First-principles data

Ti4Se5 (#87) by GFN1-xTB (tight binding) (remark: without LO-TO splitting) => maximum zone-center phonon frequency (no LO-TO splitting) 215 cm^-1
Lu4N2O3 (#12), using the La4N2O3 cell parameters by DFT (r2SCAN) => lowest zone-center optical phonon frequency (negative if imaginary) -124.2 cm^-1, ⟨ε∞⟩ 4.590, isotropically averaged refractive index n(λ → ∞) 2.142
GaAuYCd (#216) by DFT (r2SCAN) => calculated VBM–CBM gap 0.00 eV
Ac2SeSBr2 (#115) by DFT (PBEsol) => formation energy -2.17 eV atom⁻¹
ZrAg3KSe4 (#215), [110] axis strained uniaxially by +0.8% by hybrid DFT (HSE06) (remark: without LO-TO splitting) => maximum zone-center phonon frequency (no LO-TO splitting) 283 cm^-1
ScSbSeTe2 (#12) by r2SCAN+D3(BJ) => conduction-band effective mass 0.55 mₑ
InBiS2 (P2/c), on the lattice of AlBiS2 by DFT (PBEsol) (remark: without LO-TO splitting) => maximum zone-center phonon frequency (no LO-TO splitting) 394 cm^-1
PdPtTe2 (Pmmm) by hybrid DFT (HSE06) (remark: doubtful: it includes the strain energy of another functional's geometry) => formation energy -0.48 eV atom⁻¹
D1a Ni4W by DFT (PBEsol) => formation energy -0.13 eV atom⁻¹
Ga5P2As3 (#119) by PET-OMat-S (machine-learned potential) => cell volume per atom 22.6 Å3/atom
Ba4RhAsBrCl (P2/m) by r2SCAN+D3(BJ) => calculated VBM–CBM gap 1.05 eV
UCu3O4 (#139) by DFT (PBEsol) => highest spin moment of any atom 0.896 μB
AgHf5 (#123) by HISS (remark: without LO-TO splitting) => maximum zone-center phonon frequency (no LO-TO splitting) 149 cm^-1
NbWTiC3 (#156) by hybrid DFT (HSE06) => C33 593.3 GPa, C44 249.2 GPa, polycrystalline Poisson's ratio ν (Hill average) 0.222, longitudinal sound velocity vl (polycrystalline) 8.164 km s⁻¹, transverse elastic wave velocity in the polycrystal 4.878 km s⁻¹, ΘD (elastic) 736.8 K
AlZn (Cm) by DFT (r2SCAN) => cell volume per atom 15.3 Å3/atom
PdCoZr4 (#123), using the Ti4CoPd cell parameters by rev-vdW-DF2 => electronic DOS in a window of about ±0.2 eV centered on the Fermi energy 0.780 states/eV per atom
Ti3Zn2Ga (P-3m1) by AM05 (remark: doubtful: it includes the strain energy of another functional's geometry) => formation energy -0.29 eV atom⁻¹
GaAcF6 (#166) by r2SCAN50 => calculated minimum direct band gap 12.75 eV
zinc diarsenide (ZnAs2) (#164), using the HgAs2 cell parameters by LDA+SOC => calculated VBM–CBM gap 0.00 eV; vs expt.: unstrained ZnAs2 (P21/c): band gap = 0.98 eV (300 K, exciton line in transmission plus binding energy)
YSm3O4Br4 (#107) by hybrid DFT (HSE06) (remark: doubtful: it relaxed to a cell whose proportions differ from the given one's by over 8%) => calculated VBM–CBM gap 3.37 eV
LiRbGeF6 (#149), using the CsLiGeF6 cell parameters by r2SCAN+D3(BJ)-ATM => lowest zone-center optical phonon frequency (negative if imaginary) 52.35 cm^-1, ⟨ε∞⟩ 1.813, isotropically averaged refractive index n(λ → ∞) 1.347, birefringence Δn (ne − no) -0.003
In2La3 (#139) by MS0 => cell volume per atom 31.0 Å3/atom
InTl3H4S4 (#1) by DFT-LDA => conduction-band effective mass 0.26 mₑ
BaO (P63/mmc) by SCAN+rVV10 => calculated minimum direct band gap 2.360 eV; vs expt.: BaO (NaCl type, Fm-3m): smallest direct gap = 3.98 eV (single crystal, 2 K, direct gap at X point)
PdIrGe4 (#123), using the IrNiGe4 cell parameters by SCAN => electronic DOS in a window of about ±0.2 eV centered on the Fermi energy 0.221 states/eV per atom
Sn3Hf2S10 (#164) by DFT-LDA => calculated minimum direct band gap 1.484 eV
In3Hg6Nb2Ta (#65) by DFT (r2SCAN) (remark: doubtful: two programs disagree under PBEsol) => a-axis length 4.508 Å, b lattice parameter 12.85 Å
Li2SiS3 (#9) by DFT (PBEsol) => static k value 7.1
Sn3Rh4Nb4Sb (#215), -1% equibiaxial strain in (111) by optB88-vdW => electronic DOS in a window of about ±0.4 eV centered on the Fermi energy 0.888 states/eV per atom
MgHgZnCdTe4 (Cm) by AM05 => energy relative to the composition-weighted average of MgHgZn2Te4 and MgHgCd2Te4 in their Cm forms 5.089 meV atom⁻¹
SnGe3O4 (P1), +2.25% biaxial strain in the (001) plane, other dimensions held by r2SCAN+rVV10 => energy difference ΔE with respect to the unstrained lattice 3.748 meV atom⁻¹, average in-plane normal stress (+ tensile, − compressive) 1.520 GPa
GaCs2AgF6 (#164) by DFT (PBEsol) => Voigt–Reuss–Hill shear modulus 7.51 GPa, VRH-averaged elastic modulus E 19.37 GPa, C11 28.37 GPa, C12 9.72 GPa, C13 1.08 GPa